Calculated properties

When antifluorite sodium selenide is calculated with hybrid DFT (HSE06), the formation energy from the elements is -1.2 eV/atom. Experiment gives it a formation enthalpy of -342 kJ/mol (298 K, thermochemical tables).
When MoZn$_{2}$ (Fd$\bar{3}$m, #227) is calculated with DFT (r2SCAN), the formation energy from the elements is 0.0 eV/atom.
When HgZnGeSe$_{4}$ (I$\bar{4}$, #82) is calculated with r2SCAN+rVV10, the formation energy from the elements is -0.4 eV/atom.
When stannite-type Cu$_{2}$HgGeS$_{4}$ is calculated with hybrid DFT (HSE06), the formation energy from the elements is -0.4 eV/atom.